Compound & Space group & Case & Functional & Remark & Result & measured \\
\hline
Ir$_{0.067}$Si$_{0.933}$C & F-43m & random solid solution & r²SCAN & - & mean separation between nearest-neighbor silicon and carbon atoms 1.89 Å; mean separation between nearest-neighbor iridium and carbon atoms 2.00 Å & - \\
Ag2Al2TeSe3 & C2 & Te vacancy & HSE06 & - & (0/+2) level relative to the valence band maximum 0.82 eV; (0/+2) level's depth below the conduction band minimum 1.38 eV; (−1/0) level relative to the valence band maximum 1.55 eV; (−1/0) level's depth below the conduction band minimum 0.64 eV; (−2/−1) level relative to the valence band maximum 2.07 eV; (−2/−1) level's depth below the conduction band minimum 0.12 eV & - \\
Ni0.75Mg1.25V2O7 & P21/c & random alloy & r2SCAN+U & - & mean magnitude of m$_{s}$(Ni) inside atomic spheres 1.69 μ_B & - \\
Ba(AsF6)2 & P1 & Mo on As's site, site 1a at 0.49 0.54 0.26 & r2SCAN+rVV10 with HSE06 band edges & - & (0/+1) level relative to the valence band maximum 4.01 eV; (0/+1) level's depth below the conduction band minimum 4.05 eV; (−1/0) level relative to the valence band maximum 6.51 eV; (−1/0) level's depth below the conduction band minimum 1.54 eV & - \\
ferroelectric orthorhombic HfO$_{2}$ & - & point defect N$_{i}$ & r2SCAN with HSE06 band edges & further charges may be stable & (−1/0) level relative to the valence band maximum 2.78 eV; (−1/0) level's depth below the conduction band minimum 3.31 eV; (−3/−1) level relative to the valence band maximum 3.57 eV; (−3/−1) level's depth below the conduction band minimum 2.52 eV & - \\
CdAg$_{2}$SiTe$_{2}$Se$_{2}$ & C2 & point defect Fe$_{Cd}$, under the most favorable growth conditions for the defect & r2SCAN+rVV10 with HSE06 band edges & - & defect formation energy with E$_{F}$ halfway between the VBM and CBM 0.25 eV & - \\
monoclinic Ga$_{2}$O$_{3}$ & - & (Al$_{Ga}$ + S$_{O}$) complex & HSE06 & Al_Ga–S_O(+6) can rearrange into a lower defect; Al_Ga–S_O(+6) may not be converged; the host may rearrange around Al_Ga–S_O(+6) & magnetic moment (q = +6) 0 μ_B & - \\
Ni4Sn3Sb & Pmm2 & (010) surface, ending in half a plane of SnSb over 2 Ni & r²SCAN & - & surface energy per unit area 1.71 J m-2 & - \\
alpha-quartz SiO2 & P3221 & C on O's site next to F on O's site & r²SCAN & C_O–F_O(-1) has rearranged away from the named sites & E$_{bind}$ for (C$_{O}$–F$_{O}$)$^{-1}$ formed from C$_{O}^{0}$ + F$_{O}^{-1}$ (> 0 is attractive) 4.91 eV & - \\
Ta$_{4}$C$_{3}$N & Pm-3m & Ag at infinite dilution & r²SCAN & it replaces Ta; with a chemical potential of -1.38 eV for the replaced atom & solution energy relative to the elemental solute 2.94 eV & - \\
WHgO$_{4}$ & C2/c & point defect v$_{Hg}^{0}$, mercury chemical potential at its upper limit & r²SCAN & - & formation energy of the unrelaxed defect 4.93 eV; change in total magnetization 0.0 μ_B & - \\
La$_{2}$BaTe$_{4}$(130) surface & Cmcm & top layer BaTe, then 2 Te, from the bulk band edges & HSE06 & - & ionisation energy 5.01 eV & - \\
MoHf$_{2}$O$_{6}$(012) surface & P-1 & top layer O, then O and Hf$_{2}$MoO$_{2}$ & r2SCAN+U & - & outward relaxation of surface O atoms relative to the slab center -0.10 Å & - \\
Sn$_{2}$Zr$_{5}$C$_{3}$(01-12) surface & R-3m & top layer Sn, then Zr, Zr, C and ZrC & r²SCAN & - & isotropic part of the surface stress tensor (positive for tension) 1.6 N/m & - \\
SnTi$_{3}$O$_{8}$ & Immm & point defect v$_{O}$, on the 4i (0, 0, 0.31) site & r2SCAN with HSE06 band edges & further charges may be stable; By its imaginary polar vibration the perfect crystal would distort at 0 K, and these numbers are for the undistorted form & (+1/+2) level relative to the valence band maximum 3.07 eV; (+1/+2) level's depth below the conduction band minimum 0.31 eV & - \\
SrGa2S4 & Fddd & (010) surface, ending in S over Ga, from the bulk band edges & HSE06 & - & ionisation energy 7.31 eV & - \\
SnSrF$_{4}$ & P4/nmm & - & r2SCAN+rVV10 & - & NN Sn–F separation 2.06 Å; NN Sr–F separation 2.46 Å & - \\
Ga$_{3}$Pd$_{2}$La(10-11) surface & P6/mmm & top layer LaGa$_{2}$, then Pd & r²SCAN & - & work function 3.43 eV & - \\
MoMgTeO$_{6}$ & P2$_{1}$2$_{1}$2 & point defect Mo$_{Te}$ & r2SCAN+rVV10 with HSE06 band edges & further charges may be stable & (+1/+2) level relative to the valence band maximum 1.81 eV; (+1/+2) level's depth below the conduction band minimum 2.38 eV; (0/+1) level relative to the valence band maximum 2.57 eV; (0/+1) level's depth below the conduction band minimum 1.62 eV; (−1/0) level relative to the valence band maximum 3.32 eV; (−1/0) level's depth below the conduction band minimum 0.87 eV & - \\
IrBa$_{2}$O$_{4}$ & I4/mmm & Al at infinite dilution & r²SCAN & it replaces Ir & dissolution enthalpy under solute-saturated conditions 0.17 eV; volume difference relative to the pure host -3.9 Å³ per solute atom & - \\
Au$_{2}$RaF$_{12}$ & P-4m2 & - & r2SCAN+rVV10 & - & geometric thickness of one layer (without vdW radii) 7.98 Å; single-layer strain on separation from the parent crystal -6.4 %; stacking period per layer in the parent crystal 6.54 Å; d$_{min}$ (interlayer, atom to atom) 2.70 Å & - \\
magnetite (Fe3O4) & Fd-3m & (110) surface, ending in half a plane of FeO2 over Fe2O2 & r²SCAN & - & outward relaxation of surface Fe atoms relative to the slab center -0.19 Å & - \\
V$_{0.125}$Ti$_{0.875}$O$_{2}$ & Pbca & random solid solution & r²SCAN & - & mean separation between nearest-neighbor titanium and oxygen atoms 1.96 Å; mean separation between nearest-neighbor vanadium and oxygen atoms 1.94 Å & - \\
ordered CdTe$_{0.5}$Se$_{0.5}$ & P-4m2 & point defect Te$_{i}$ & r2SCAN+rVV10 with HSE06 band edges & - & emission FWHM at 300 K for electron capture in charge state +1 0.30 eV & - \\
FeH$_{10}$C$_{8}$O$_{12}$ & P-1 & - & r2SCAN+U+rVV10 & - & atomic volume 9.0 Å³/atom & volume = 9.52 Å³/atom (298 K, diffraction) \\
ordered GeSe$_{0.875}$S$_{0.125}$ & P-1 & point defect N$_{S}$, under the most favorable growth conditions for the defect & r2SCAN+rVV10 with HSE06 band edges & further charges may be stable & E$_{f}$(q = +1, E$_{F}$ = E$_{VBM}$) 2.50 eV; E$_{f}$(q = 0, E$_{F}$ = E$_{VBM}$) 2.30 eV; E$_{f}$(q = -1, E$_{F}$ = E$_{VBM}$) 2.48 eV & - \\
SnCa$_{2}$O$_{4}$ & Pbam & point defect Sn$_{i}$ & r2SCAN with HSE06 band edges & - & (+3/+4) level relative to the valence band maximum 2.51 eV; (+3/+4) level's depth below the conduction band minimum 1.98 eV; (+2/+3) level relative to the valence band maximum 2.69 eV; (+2/+3) level's depth below the conduction band minimum 1.80 eV; (+1/+2) level relative to the valence band maximum 3.22 eV; (+1/+2) level's depth below the conduction band minimum 1.28 eV & - \\
orthorhombic Sr$_{2}$Si(001) surface & - & top layer Sr, then Si, from the bulk band edges & r²SCAN & - & conduction band minimum below the vacuum level 1.80 eV & - \\
corundum (Al$_{2}$O$_{3}$) & - & (Zn$_{Al}$ + Zr$_{Al}$) complex & PBE0 & Zn_Al–Zr_Al(-3) has rearranged away from the named sites; some electrons of Zn_Al–Zr_Al(-3) may be the host's own & (−3/−1) level relative to the valence band maximum 8.28 eV & - \\
NbFeB & P-62m & (10-10) surface, ending in B over Nb and, on the other side, ending in Fe over NbFeB & r²SCAN & - & average surface energy 3.38 J m-2; azimuthally averaged mean surface stress (tensile > 0) 2.3 N/m & - \\
Tl$_{5}$Ce$_{3}$(111) surface & Cmcm & top layer Ce, then Ce and 3 Tl & r²SCAN & - & surface energy per unit area 0.78 J m-2 & - \\
wurtzite GaN & P6$_{3}$mc & (Ca$_{Ga}$ + v$_{Ga}$) complex & r²SCAN & Ca_Ga–v_Ga(+2) can rearrange into a lower defect; the host may rearrange around Ca_Ga–v_Ga(+2); Ca_Ga–v_Ga(+1) can rearrange into a lower defect; the host may rearrange around Ca_Ga–v_Ga(+1); Ca_Ga–v_Ga can rearrange into a lower defect & (+1/+2) level relative to the valence band maximum -0.15 eV & - \\